Simulation summary

- ClF6Na3Sn2 (#167), structure from r2SCAN relaxation: r²SCANh calculated energy gap 4.27 eV [expt.: optical gap = 3.88 eV (UV-vis-NIR diffuse reflectance edge)]
- half-Heusler MnPtSn (#216): LAK cell volume per atom 21.0 Å³/atom [expt.: volume = 20.47 Å³/atom (diffraction)]
- rock-salt neodymium nitride: MS2 cell volume per atom 16.8 Å³/atom [expt.: volume = 16.58 Å³/atom (diffraction)]
- EuGeKS4 (#4): HSE μ_spin(Eu) 6.15 μB